First-principles data

Within PBE+D3(BJ), Bi1 In2 Sb1 (space group P4mm, No. 99) is found to have an a-axis lattice constant of 4.870 Å, a unit-cell edge length c of 4.818 Å, a ρ of 8.142 g/cm³ and an average nearest-neighbor distance ⟨d_NN⟩ of 3.063 Å.

Mo3 Ni2 Si1 (space group Fd-3m, No. 227) was studied in DFT (PBE), where its a-axis lattice constant equals 10.83 Å.

E-phase TiNiSi was studied in DFT (PBE), where its a-axis lattice constant equals 6.159 Å, its lattice parameter b equals 3.663 Å, its unit-cell edge length c equals 7.030 Å, its ρ equals 5.638 g/cm³, its average nearest-neighbor distance ⟨d_NN⟩ equals 2.401 Å and its distance from silicon to the closest atom in its first coordination shell equals 2.308 Å. In experiments on it, a = 6.148, b = 3.67, c = 7.017 Å (diffraction, on the paper's own axes).

Within DFT (PBEsol), Hf1 O4 Ti1 (space group I-4m2, No. 119) (ε_[001] = +2%, uniaxial) is found to have an a-axis lattice constant of 3.854 Å, a unit-cell edge length c of 10.23 Å, a ρ of 6.348 g/cm³, an average nearest-neighbor distance ⟨d_NN⟩ of 1.981 Å, a distance from hafnium to the closest atom in its first coordination shell of 2.010 Å and a d_max from Hf to its first coordination shell of 2.151 Å. In the lab, unstrained Hf1 O4 Ti1 (Pbcn) shows a density of 7.21 g/cm³.

Within DFT (PBEsol), CoAl7 (space group Pmmm) (+1% biaxial strain in the (001) plane) is found to have an a-axis lattice constant of 2.833 Å, a lattice parameter b of 3.830 Å, a unit-cell edge length c of 10.99 Å, a ρ of 3.450 g/cm³, an average nearest-neighbor distance ⟨d_NN⟩ of 2.629 Å and a distance from aluminum to the closest atom in its first coordination shell of 2.464 Å.

Nb1 O6 Ta1 Tl2 (space group P4/mmm, No. 123) (ε_[110] = +1%, uniaxial) was studied in DFT (PBEsol), where its a-axis lattice constant equals 4.047 Å, its unit-cell edge length c equals 8.058 Å, its ρ equals 9.798 g/cm³, its average nearest-neighbor distance ⟨d_NN⟩ equals 2.183 Å, its distance from oxygen to the closest atom in its first coordination shell equals 2.013 Å and its d_max from O to its first coordination shell equals 2.023 Å.

cubic CsO4Cl (space group F-43m, No. 216) ((111) plane strained biaxially by +2.4%) was studied in DFT (PBE), where its a-axis lattice constant equals 8.148 Å, its ρ equals 2.858 g/cm³, its average nearest-neighbor distance ⟨d_NN⟩ equals 1.790 Å, its distance from cesium to the closest atom in its first coordination shell equals 3.405 Å, its d_max from Cs to its first coordination shell equals 3.474 Å and its lattice strain perpendicular to the (111) planes equals -2.513 %. In the lab, unstrained CsO4Cl (cubic KClO4 type, F-43m) shows a = 7.97 Å (form stable above about 220 C). In the lab, unstrained CsO4Cl (orthorhombic, Pnma) shows a density of 3.327 g/cm³ (277 K).

Within DFT (PBEsol), Hf2 O6 Sn1 (space group P-3m1, No. 164) (under 7.5 GPa) is found to have an a-axis lattice constant of 3.499 Å, a unit-cell edge length c of 8.828 Å, a ρ of 10.14 g/cm³, an average nearest-neighbor distance ⟨d_NN⟩ of 2.153 Å, a distance from tin to the closest atom in its first coordination shell of 2.159 Å and a d_max from Sn to its first coordination shell of 2.225 Å.

KVW2O9 (space group Cmmm) was studied in PBE+U, where its a-axis lattice constant equals 7.472 Å, its lattice parameter b equals 12.70 Å and its unit-cell edge length c equals 3.832 Å.

Nb1 O5 V1 (space group Cm, No. 8) ((001) plane strained biaxially by -1.2%) was studied in DFT (r2SCAN), where its a-axis lattice constant equals 12.13 Å, its lattice parameter b equals 3.659 Å, its unit-cell edge length c equals 4.097 Å, its ρ equals 4.089 g/cm³, its average nearest-neighbor distance ⟨d_NN⟩ equals 1.752 Å and its distance from oxygen to the closest atom in its first coordination shell equals 1.580 Å.

Within DFT (PBEsol), Ge7 Ni8 Si1 (space group Pm, No. 6) ((001) plane strained biaxially by +2.4%) is found to have an a-axis lattice constant of 5.446 Å, a lattice parameter b of 3.498 Å, a unit-cell edge length c of 11.11 Å, a ρ of 7.896 g/cm³, an average nearest-neighbor distance ⟨d_NN⟩ of 2.334 Å and a distance from nickel to the closest atom in its first coordination shell of 2.280 Å.

Within DFT (r2SCAN), Cu2 Ga1 Sr1 (space group R-3m, No. 166) is found to have an a-axis lattice constant of 4.238 Å, a unit-cell edge length c of 16.04 Å, a ρ of 5.680 g/cm³ and an average nearest-neighbor distance ⟨d_NN⟩ of 2.610 Å. Experiment gives it a = 4.271, c = 15.925 Å (diffraction).

Within DFT (PBEsol), Mg1 Ni3 O4 (space group R-3m, No. 166) ((11-20) plane strained biaxially by +1.2%) is found to have an a-axis lattice constant of 5.891 Å, a unit-cell edge length c of 7.231 Å, a ρ of 6.129 g/cm³, an average nearest-neighbor distance ⟨d_NN⟩ of 2.069 Å, a distance from magnesium to the closest atom in its first coordination shell of 2.069 Å and a d_max from Mg to its first coordination shell of 2.092 Å.

Nd5Cr2C6 (space group R-3m) was studied in DFT (PBE), where its a-axis lattice constant equals 5.560 Å and its unit-cell edge length c equals 24.34 Å.

O2 Zr1 (space group Pa-3, No. 205) (under 8 GPa) was studied in DFT (PBE), where its a-axis lattice constant equals 5.168 Å, its ρ equals 5.929 g/cm³, its average nearest-neighbor distance ⟨d_NN⟩ equals 2.112 Å and its average Zr-site bond length (6 nearest neighbors) equals 2.112 Å. Experiment gives O2 Zr1 (phase not stated) at ambient pressure a density of 6.1 g/cm³ (ceramic, approximate value).

Zn2SiO4 phase II was studied in DFT (PBE), where its a-axis lattice constant equals 7.123 Å, its unit-cell edge length c equals 6.518 Å, its ρ equals 4.476 g/cm³, its average nearest-neighbor distance ⟨d_NN⟩ equals 1.751 Å, its distance from zinc to the closest atom in its first coordination shell equals 1.990 Å and its d_max from Zn to its first coordination shell equals 1.994 Å. Experimentally, it has a = 7.007, c = 6.464 Å (diffraction structure refinement). Experimentally, Zn2SiO4 (willemite, R-3) has a density of 3.9 g/cm³.

O6 Ru2 Sn1 Sr1 (space group Fm-3m, No. 225) was studied in DFT (PBEsol), where its a-axis lattice constant equals 7.824 Å, its ρ equals 6.997 g/cm³ and its average nearest-neighbor distance ⟨d_NN⟩ equals 2.118 Å.

Bi1 K1 Nb1 O6 Sr1 (space group F-43m, No. 216) was studied in DFT (r2SCAN), where its a-axis lattice constant equals 8.348 Å, its ρ equals 5.989 g/cm³ and its average nearest-neighbor distance ⟨d_NN⟩ equals 2.194 Å.

Within DFT (LDA), S1 Se1 Ti2 (space group Pmm2, No. 25) is found to have an a-axis lattice constant of 3.245 Å, a lattice parameter b of 3.272 Å, a unit-cell edge length c of 5.680 Å, a ρ of 5.693 g/cm³, an average nearest-neighbor distance ⟨d_NN⟩ of 2.465 Å and a distance from sulfur to the closest atom in its first coordination shell of 2.437 Å.

Within DFT (PBE), B1 Ni6 Si2 (space group P-62m, No. 189) is found to have an a-axis lattice constant of 6.134 Å, a unit-cell edge length c of 2.855 Å, a ρ of 7.481 g/cm³ and an average nearest-neighbor distance ⟨d_NN⟩ of 2.237 Å. In the lab, it shows a = 6.105, c = 2.875 Å (Fe2P type (C22)).

Within DFT (PBEsol), scheelite SrWO4 (space group I41/a) (at 10 GPa) is found to have an a-axis lattice constant of 5.253 Å, a unit-cell edge length c of 11.25 Å, a ρ of 7.181 g/cm³, an average nearest-neighbor distance ⟨d_NN⟩ of 1.891 Å, a distance from oxygen to the closest atom in its first coordination shell of 1.779 Å and a d_max from O to its first coordination shell of 1.779 Å. Experiment gives SrWO4 (scheelite, I41/a) at ambient pressure a density of 6.35 g/cm³ (calculated from X-ray cell). Experiment gives SrWO4 (tetragonal, I41/a) at ambient pressure a = 5.4 Å.

Within DFT (PBEsol), Cr1 Fe4 (space group C2/m, No. 12) (ε_[001] = +2.4%, uniaxial) (remark: doubtful) is found to have an a-axis lattice constant of 11.50 Å, a lattice parameter b of 3.934 Å, a unit-cell edge length c of 2.477 Å, a ρ of 8.247 g/cm³, an average nearest-neighbor distance ⟨d_NN⟩ of 2.415 Å and a distance from chromium to the closest atom in its first coordination shell of 2.417 Å.

Within DFT (PBE), Ag3Cu3Sn2 (space group Pmm2) is found to have an a-axis lattice constant of 4.610 Å, a lattice parameter b of 5.885 Å, a unit-cell edge length c of 5.058 Å, a ρ of 9.095 g/cm³, an average nearest-neighbor distance ⟨d_NN⟩ of 2.799 Å and a distance from tin to the closest atom in its first coordination shell of 2.816 Å.

Within DFT (PBEsol), S1 Se1 Zn2 (space group P3m1, No. 156) is found to have an a-axis lattice constant of 3.882 Å, a unit-cell edge length c of 19.08 Å, a ρ of 4.838 g/cm³, an average nearest-neighbor distance ⟨d_NN⟩ of 2.349 Å and a d_min(Zn–any atom) of 2.315 Å.

Within DFT (PBEsol), Mn1 O3 Zr1 (space group R-3, No. 148) (ε_[1-100] = +0.8%, uniaxial) is found to have an a-axis lattice constant of 5.421 Å, a unit-cell edge length c of 14.21 Å, a ρ of 5.380 g/cm³, an average nearest-neighbor distance ⟨d_NN⟩ of 2.052 Å, a distance from zirconium to the closest atom in its first coordination shell of 2.038 Å and a d_max from Zr to its first coordination shell of 2.188 Å.

Co1 Cu1 Fe1 Pd1 (space group Pmmm, No. 47) was studied in DFT (PBEsol), where its a-axis lattice constant equals 3.483 Å, its lattice parameter b equals 3.639 Å, its unit-cell edge length c equals 3.812 Å, its ρ equals 9.786 g/cm³, its average nearest-neighbor distance ⟨d_NN⟩ equals 2.519 Å and its distance from palladium to the closest atom in its first coordination shell equals 2.519 Å.

Cl3 Fe2 P3 Sb2 (space group Pmm2, No. 25) was studied in DFT (PBEsol), where its a-axis lattice constant equals 3.333 Å, its lattice parameter b equals 8.751 Å, its unit-cell edge length c equals 6.744 Å, its ρ equals 4.681 g/cm³ and its average nearest-neighbor distance ⟨d_NN⟩ equals 2.317 Å.

ScCuSTe (space group Pmm2) was studied in DFT (r2SCAN), where its a-axis lattice constant equals 4.029 Å, its lattice parameter b equals 4.803 Å, its unit-cell edge length c equals 4.489 Å, its ρ equals 5.126 g/cm³, its average nearest-neighbor distance ⟨d_NN⟩ equals 2.460 Å and its distance from sulfur to the closest atom in its first coordination shell equals 2.331 Å.

Ga1 In1 S3 (space group C2/m, No. 12) was studied in DFT (PBEsol), where its a-axis lattice constant equals 15.52 Å, its lattice parameter b equals 3.795 Å, its unit-cell edge length c equals 7.326 Å, its ρ equals 4.439 g/cm³, its average nearest-neighbor distance ⟨d_NN⟩ equals 2.424 Å and its lattice parameter β (conventional cell) equals 103.2 °.

CrTeMoO9 (space group Amm2) was studied in DFT (PBE), where its a-axis lattice constant equals 3.655 Å, its lattice parameter b equals 5.496 Å, its unit-cell edge length c equals 16.50 Å, its ρ equals 4.202 g/cm³ and its average nearest-neighbor distance ⟨d_NN⟩ equals 1.777 Å.

As1 Ga2 P1 (space group Cm, No. 8) ((100) plane strained biaxially by -3%) was studied in DFT (r2SCAN), where its a-axis lattice constant equals 13.15 Å, its lattice parameter b equals 3.811 Å, its unit-cell edge length c equals 10.78 Å, its ρ equals 4.960 g/cm³, its average nearest-neighbor distance ⟨d_NN⟩ equals 2.347 Å and its distance from phosphorus to the closest atom in its first coordination shell equals 2.324 Å.

ZrNbN2 (space group P4/mmm) was studied in DFT (PBE), where its a-axis lattice constant equals 3.187 Å, its unit-cell edge length c equals 4.509 Å, its ρ equals 7.692 g/cm³, its average nearest-neighbor distance ⟨d_NN⟩ equals 2.254 Å, its distance from zirconium to the closest atom in its first coordination shell equals 2.254 Å and its d_max from Zr to its first coordination shell equals 2.254 Å.